Computed values

Na2TlInBr4 [P2/m] (+3% uniaxial strain along [100]) was studied in GGA-PBEsol, where its energy relative to the unstrained cell equals 1.289 meV/atom and its uniaxial stress, positive in tension equals 0.461 GPa.

Ca3La2 [R-3m] was studied in r²SCAN (remark: without LO-TO splitting), where its top optical phonon equals 150 cm⁻¹.

Within PET-OMAD-S (machine-learned potential), CuAu-ordered Ga<sub>0.5</sub>Al<sub>0.5</sub>N (+2.25% [100]/[001] shear strain) is found to have an energy relative to the unstrained cell of 2.564 meV/atom and a shear stress of 3.342 GPa.

Within GAM, orthorhombic BaSbO<sub>2</sub>Cl [Cmcm] is found to have a highest zone-centre vibration of the computed cell of 557.7 cm⁻¹.

CaAlGa3O7 [P1] (+2% uniaxial strain along [010], other dimensions held) was studied in r²SCAN, where its calculated band gap equals 3.53 eV.

Within HSE, hcp Fe [P63/mmc] is found to have a density of states within about 0.2 eV of the Fermi level of 0.790 states/eV per atom and a mean Fermi velocity of 5.414 10⁵ m/s.

Within SOGGA11, trigonal Sn<sub>2</sub>GeSe<sub>3</sub> [P3m1] (remark: doubtful) is found to have a volume of 24.0 Å³ per atom.

Within GGA-PBEsol, hexagonal ZrTaAlC [P6<sub>3</sub>mc] is found to have a calculated band gap of 0.00 eV.

tetragonal Pd<sub>4</sub>Au<sub>3</sub>Al [I4/mmm] was studied in TM, where its energy of formation equals -0.35 eV per atom.

Within PET-OMat-S (machine-learned potential), In3GaSb4 [R-3m] is found to have a lowest optical phonon at the zone centre (negative if imaginary) of 30.71 cm⁻¹.

Within optB88-vdW, orthorhombic Cs<sub>2</sub>HgBr [Cmcm] is found to have an energy of formation of -1.17 eV per atom.

Within HSE, Mg2GeO4 [Imma] is found to have a volume of 10.3 Å³ per atom. Measurements on Mg2GeO4 (Fd-3m) find a volume of 10.01 Å³/atom (diffraction).

Within r2SCAN+SOC, orthorhombic vanadium metal [Fddd] is found to have a volume of 13.4 Å³ per atom. Experiment gives V (Im-3m) a volume of 13.72 Å³/atom (diffraction).

rhombohedral CuGeSbTe [R3m] (+3.6% [0001]/[11-20] shear strain) was studied in HISS, where its density of states within about 0.2 eV of the Fermi level equals 0.061 states/eV per atom, its energy relative to the unstrained cell equals 2.953 meV/atom and its shear stress equals 0.977 GPa.

Within HSE, rhombohedral ordered Cd<sub>0.25</sub>Hg<sub>0.75</sub>S [R3m] (external pressure of 0.5 GPa) is found to have a calculated band gap of 0.71 eV.

Within HSE, tetragonal ScZn<sub>2</sub>Ge [P4/mmm] (remark: without LO-TO splitting) is found to have a top optical phonon of 271 cm⁻¹.

Within r²SCAN, Ag4Zr2Se3S3 [Cm] is found to have an energy of formation of -0.89 eV per atom.

NbAl2 [P6/mmm] was studied in HSE, where its calculated band gap equals 0.00 eV.

Within HSE, rhombohedral CdAlPSe [R3m] is found to have a calculated band gap of 2.36 eV.

trigonal HfSSe [P3m1] (external pressure of 8 GPa) was studied in GW (G0W0@r2SCAN), where its calculated band gap equals 0.72 eV.

Within HSE, tetragonal LaNi<sub>2</sub>Ga<sub>2</sub> [I4/mmm] is found to have a volume of 17.8 Å³ per atom.

Ge5S3Te2 [C2/m] was studied in GGA-PBEsol, where its lowest optical phonon at the zone centre (negative if imaginary) equals -111.3 cm⁻¹.

monoclinic Ba<sub>3</sub>Hf<sub>2</sub>TiP<sub>6</sub> [C2/m] was studied in r²SCAN, where its energy of formation equals -1.24 eV per atom.

orthorhombic Au<sub>4</sub>InSn<sub>3</sub> [Pmm2] was studied in r²SCAN (remark: doubtful: two programs disagree under PBEsol), where its lattice constant a equals 4.317 Å and its lattice constant c equals 7.457 Å.